GaSe [C2/m], sheet, 2 layers by HSE06@PBE -> computed band gap 2.06 eV; vs experiment: GaSe (trilayer, P-6m2): band gap = 2.3 eV (few layers, film, 3 layers, scanning tunnelling spectroscopy)
Sr<sub>2</sub>AuC, (001)-oriented film, thickness of about 10 Å, with substitution of the outermost Au by Hg by r2SCAN+D3(BJ) -> work function 2.84 eV
ordered BaGe<sub>0.5</sub>Si<sub>0.5</sub> [Amm2, No. 38], neutral germanium-on-silicon antisite defect (Ge<sub>Si</sub>), 28-atom host supercell by DFT (PBE) -> density of states within about 0.4 eV of the Fermi level 0.387 states/eV per atom
BP, 2D form by DFT (PBEsol) -> mean in-plane Young's modulus of the sheet 136.4 N/m
Co3Si2 [P-6m2], (11-20) surface, 5.6 Å film by MACE-MPA-0 (machine-learned potential) -> surface energy 1.86 J/m²
TiO2 [Pnma], (001) surface, 4.5 Å film by DFT (PBEsol) -> computed smallest direct gap 2.221 eV; vs experiment: bulk TiO2 (anatase, I41/amd): smallest direct gap = 3.5 eV
Te<sub>2</sub>TiO<sub>6</sub> [P2<sub>1</sub>/c, No. 14] by DFT (PBEsol) -> formation energy -1.76 eV per atom
RbCuTe(100) [P4/nmm, No. 129], 11.8 Å slab by DFT (r2SCAN) -> ionization energy 2.91 eV
Al<sub>3</sub>BP<sub>4</sub> [P-43m, No. 215] by MACE-MPA-0 (machine-learned potential) -> volume 18.5 Å³ per atom
MgCdF4 [Cmmm], neutral F vacancy (4-fold site), under +1.5% of biaxial strain in the (010) plane ({110} on the underlying tetragonal axes), 24-atom cell by PBE+D3 (remark: doubtful) -> net spin moment of the cell 0.000 μB, largest spin moment on one atom 0.000 μB
CuPt-ordered GaP<sub>0.5</sub>As<sub>0.5</sub> [R3m, No. 160], neutral phosphorus-on-gallium antisite defect (P<sub>Ga</sub>) (next to 1 Ga and 3 P), supercell size: 28 atoms, reference: pure elements by revPBE (remark: doubtful: it includes the strain energy of another functional's geometry) -> formation energy 1.97 eV
ordered Ba<sub>0.5</sub>Sr<sub>0.5</sub>FCl [Imma, No. 74] by PBE+D3(BJ) (remark: doubtful: it includes the strain energy of another functional's geometry) -> energy of mixing from BaFCl and SrFCl in the P4/nmm structure 12.36 meV/atom
ordered Cs<sub>0.5</sub>K<sub>0.5</sub>Br [R-3m, No. 166] by PET-MAD-S 1.6+D3(BJ) (machine-learned potential) -> elastic constant C44 12.76 GPa
ramsdellite MnO<sub>2</sub> by DFT (PBE) (remark: not the ground state) -> magnetic moment 1.00 μB per atom
YScSi<sub>2</sub>O<sub>7</sub> [C2, No. 5], silicon-site antimony (Sb<sub>Si</sub>), 1 in every 6 substituted by DFT (r2SCAN) -> lattice constant a 6.769 Å, lattice constant b 8.769 Å, lattice constant c 4.756 Å, mean distance from the doped site to its 4 nearest neighbours 1.947 Å, change in volume per atom 2.900 %
ordered Ge<sub>0.5</sub>Si<sub>0.5</sub>S<sub>2</sub> [I-4, No. 82], sulfur-site chlorine (Cl<sub>S</sub>), 1 in every 20 substituted by DFT (LDA) (remark: doubtful: it includes the strain energy of another functional's geometry) -> substitution energy 0.47 eV